Simulation summary

According to r2SCAN, the neutral N(i) defect in MoTa3S6Se2 (space group Imm2) (24-atom cell, from the pure elements) (remark: doubtful: it includes the strain energy of another functional's geometry) has a defect formation energy of 1.55 eV.
At the HSE06 level, Pt6CaB2 (space group P6/mmm) (remark: doubtful: it includes the strain energy of another functional's geometry) shows an energy of formation of -0.69 eV per atom.
According to PBEsol+DMFT, a (100)-oriented surface of MnV2Ti (space group Immm) (5.8 Å film) has a theoretical band gap of 0.00 eV.
At the HSEsol level, AgVF6 (space group R-3) shows a theoretical widest gap near the Fermi level of 2.623 eV and a theoretical gap between filled and empty levels of 2.623 eV.
At the HSE06 level, a sheet of NiNb2S6 (space group C2/m) (2 layers) shows a work function of 5.84 eV.
According to v2-sregTM, the (110) surface of IrNiSi (space group F-43m) (11.5 Å film) has a work function of 5.04 eV.
According to HSE06+D3(BJ), the neutral Vac(Br) defect (3-fold site) in TaRbSBr4 (space group C2) (28-atom cell) has a theoretical widest gap near the Fermi level of 2.088 eV, a theoretical gap between filled and empty levels of 0.636 eV, a net spin moment of the cell of 1 μB and a largest spin moment on one atom of 0.416 μB.
According to PBEsol, a (010) film of YBa2S3 (about 13 Å thick (on the ordered crystal's own axes)) has a lattice constant a of 7.290 Å, a lattice constant b of 7.437 Å, a mean distance to the nearest neighbour of 2.799 Å and a height between the outermost atoms of 10.80 Å.
At the SevenNet-0 (machine-learned potential) level, CaSrBa2P2O (space group Immm) shows an energy of formation of -1.63 eV per atom.
According to PBEsol, the Pt(Ag) defect (next to 2 Ag and 11 Co) in Ag2NiCo5 (space group Cm) (1 in 6) has a substitution energy of -1.04 eV.
According to HSE06, the In(Hg) defect (site 1 of 2) in AlHg2CuSe4 (space group I-4) (1 in 8) has a theoretical widest gap near the Fermi level of 0.780 eV and a theoretical gap between filled and empty levels of 0.000 eV.
According to MS-B86bl, a (110)-oriented surface of Pt3Mo (space group Pmmm) (9.0 Å film) has a work function of 5.26 eV.
Experiment gives TiO2 (P42/mnm) an ionisation energy of 7.67 eV (single crystal, (110) face, UPS work function plus XPS valence-band edge). According to r2SCAN+rVV10, the (110) surface of TiO2-II (space group Pbcn) (7.0 Å film) has an ionization potential of 7.84 eV.
According to r2SCAN+rVV10, a (010)-oriented surface of Y6SbTe3S2 (space group C2/m) (12.3 Å film) has a density of states within about 0.2 eV of the Fermi level of 0.502 states/eV per atom.
At the r2SCAN+D3(BJ) level, a sheet of BiIn3Te6 (space group P21/m) (2 layers) shows an electron affinity of 4.39 eV.
According to PBEsol, the B(C) defect (site 2 of 5) in MoTa2Zr2C5 (space group Imm2) (1 in 15) (remark: doubtful: it relaxed to a cell whose proportions differ from the given one's by over 8%) has a density of states within about 0.4 eV of the Fermi level of 0.339 states/eV per atom.
At the PET-OMAD-S (machine-learned potential) level, In3CuLa (space group Fmm2) shows a bulk modulus of 65 GPa.
According to HSE06, CoIr3Si2 (space group Pmc21) has a density of states within about 0.4 eV of the Fermi level of 0.334 states/eV per atom, a spin polarisation near the Fermi level of 23.09 % and a largest spin moment on one atom of 1.547 μB.
At the r2SCAN level, Pd12Hf3Mg (space group P4/mmm) shows a lattice constant a of 3.973 Å and a lattice constant c of 15.87 Å.
According to WC, the Zr(Ba) defect (9-fold site) in AuCaBa2 (space group P4mm) (1 in 16) has a density of states within about 0.4 eV of the Fermi level of 0.965 states/eV per atom.
At the MS1 level, the W(Ti) defect (6-fold site) in CoTi2 (space group Fd-3m) (1 in 16) shows a density of states within about 0.4 eV of the Fermi level of 1.108 states/eV per atom.
According to r2SCAN, the neutral Vac(Pt) defect in half-Heusler PtYbSb (24-atom cell, from the pure elements) has a defect formation energy of 1.07 eV.
According to LDA, a (001)-oriented surface of orthorhombic Cu2BaS2 (10.2 Å film) (remark: doubtful: it includes the strain energy of another functional's geometry) has a surface energy of 0.92 J/m².
According to rVV10, Cl substituting for Se in Pb4S3Se (space group Pmmm) (1 in 4) has a lattice constant a of 4.269 Å, a lattice constant b of 6.086 Å, a lattice constant c of 8.673 Å, a mean distance from the doped site to its 6 nearest neighbours of 3.140 Å and a change in volume per atom of 0.034 %.